DFT results

Y2BiSbTe6 (space group Pm, monoclinic) was studied in DFT-r2SCAN, where its volume per atom equals 33.5 Å^3/atom.
Ta2Ti3N5 (space group P-6m2, hexagonal) was studied in DFT-r2SCAN, where its volume per atom equals 10.2 Å^3/atom.
Y2CoPtC (space group P4/mmm, tetragonal) was studied in DFT-r2SCAN, where its volume per atom equals 17.5 Å^3/atom.
Within PET-OMat-S (machine-learned potential), Al2B3N5 (space group I-4m2, tetragonal) is found to have a volume per atom of 7.7 Å^3/atom.
Hf5NbAu2 (space group P-4m2) was studied in DFT-PBEsol, where its volume per atom equals 19.2 Å^3/atom.
Within PET-OMat-S (machine-learned potential), NbP2 (space group C2/m) (+1.2% uniaxial strain along [010]) is found to have a volume per atom of 16.5 Å^3/atom.
Within DFT-HSE06, Hf2TaWSi2 (space group P-4m2, tetragonal) is found to have a volume per atom of 17.2 Å^3/atom.
Within DFT-r2SCAN, BaIr (space group R-3m, rhombohedral) (remark: doubtful: the run may have ended in a false, metastable or unconverged electronic or spin state) is found to have a volume per atom of 36.7 Å^3/atom.
Within DFT-r2SCAN, Hf5Pt3 (space group P-4m2, tetragonal) (ε_[001] = +2%, uniaxial) is found to have a volume per atom of 18.7 Å^3/atom.
LaCuPt2Zn2 (space group Cccm) was studied in DFT-r2SCAN, where its volume per atom equals 17.4 Å^3/atom.
Within DFT-PBEsol, MgZrN2 (space group R-3m, rhombohedral) (10 GPa) is found to have a volume per atom of 10.8 Å^3/atom.
Within DFT-HSE06, ZrTiAu8 (space group P4/m, tetragonal) is found to have a volume per atom of 17.4 Å^3/atom.
Pb2Nb2O7 (space group Cmc21, orthorhombic) was studied in DFT-r2SCAN, where its volume per atom equals 14.3 Å^3/atom.
Within DFT-PBEsol, MoTaC2 (space group P3m1, trigonal) is found to have a volume per atom of 12.3 Å^3/atom.
LiTcF6 (space group Fm-3m) was studied in DFT-r2SCAN, where its volume per atom equals 14.4 Å^3/atom.
YMn2Zn (space group R3m, rhombohedral) was studied in DFT-PBEsol, where its volume per atom equals 16.6 Å^3/atom.
Within DFT-HSE06, MoRh2Zn (space group P4/mmm, tetragonal) is found to have a volume per atom of 13.8 Å^3/atom.
HP3-SiS2 (-1.6% isotropic strain within the (100) plane) was studied in DFT-r2SCAN, where its volume per atom equals 21.7 Å^3/atom. In the lab, unstrained SiS2 (I-42d) shows a volume of 21.34 Å³/atom (diffraction).
CsK3NaH5 (space group Cm, monoclinic) was studied in DFT-PBEsol, where its volume per atom equals 22.3 Å^3/atom.
Within DFT-PBEsol, Sn6Si3Ge (space group R3m, rhombohedral) (3 GPa) is found to have a volume per atom of 27.4 Å^3/atom.
Within rVV10, SiCl3 (space group R-3) (at 2 GPa) is found to have a volume per atom of 24.8 Å^3/atom.
SrY2F8 (space group C2/m) was studied in rev-vdW-DF2, where its volume per atom equals 13.4 Å^3/atom.
Bi2Sb2S2TeSe3 (space group Cm, monoclinic) was studied in HSE06+D3(BJ), where its volume per atom equals 26.5 Å^3/atom.
Within DFT-r2SCAN, In5As2Sb3 (space group I-4m2) is found to have a volume per atom of 32.4 Å^3/atom.